Computed values

1. hexagonal NbAu2 (space group P6/mmm, No. 191), (11-20)-plane biaxial strain: -3%: PET-MAD-S 1.6 (machine-learned potential) mean atomic volume 16.6 Å^3/atom; vs measured: unstrained NbAu2 (P6/mmm): volume 16.69 Å³/atom (diffraction)
2. CF4 (space group Cmc21): SevenNet-0+D3(BJ) (machine-learned potential) mean atomic volume 14.0 Å^3/atom; vs measured: CF4 (C2/c): volume 13.32 Å³/atom (diffraction)
3. Ga5Al3Sb6As2 (space group Cm): DFT (PBEsol) mean atomic volume 27.1 Å^3/atom
4. orthorhombic ScAuSn (space group Pnma, No. 62): OFR2 mean atomic volume 20.7 Å^3/atom; vs measured: ScAuSn (F-43m): volume 22.04 Å³/atom (diffraction)
5. tetragonal BaAu2Al2 (space group P4/nmm, No. 129), under an applied pressure of 1 GPa: DFT (r2SCAN) mean atomic volume 22.4 Å^3/atom
6. tetragonal carbon diselenide (CSe2) (space group P4_2/mnm, No. 136), under an applied pressure of 1.5 GPa: r2SCAN+D3(BJ) mean atomic volume 26.1 Å^3/atom
7. monoclinic C6H4ClNO (space group P2_1, No. 4), under an applied pressure of 0.5 GPa: r2SCAN+D4 mean atomic volume 10.8 Å^3/atom
8. trigonal BaNbN2O8 (space group P-3m1, No. 164): MACE-MPA-0 (machine-learned potential) mean atomic volume 14.0 Å^3/atom